Simulation summary

crystal & space group & case & method & calculated least direct gap [eV] & experimental value \\
\hline
LiNO3 (lithium nitrate) & R-3c & - & r2SCAN+rVV10 & 4.03 & - \\
BiCuOSe (bismuth copper oxyselenide) & P4/nmm & - & HSE06, corrected for spin-orbit coupling & 0.77 & - \\
B1 silver bromide & - & - & HSE06+D3 & 3.93 & AgBr (phase not stated): smallest direct gap = 4.44 eV (4.2 K, exciton peak plus binding energy, optical absorption) \\
BiSeI (bismuth selenoiodide) & Pnma & - & r2SCANh & 2.38 & BiSeI (Pnma): smallest direct gap = 1.39 eV (film, room-temperature photoluminescence peak) \\
rock-salt potassium iodide & - & structure relaxed with r2SCAN+rVV10 & DD-RSH-CAM with spin-orbit coupling & 6.39 & band gap = 6.3 eV (direct) \\
Cu2O2Sr & I41/amd & - & r2SCAN0 & 4.13 & band gap = 3.2 eV (p-type) \\
spinel zinc thiochromite & - & - & hybrid DFT (HSE06) & 1.82 & - \\
PbCl2-type thorium disulfide & - & - & r2SCAN+D4 & 1.37 & - \\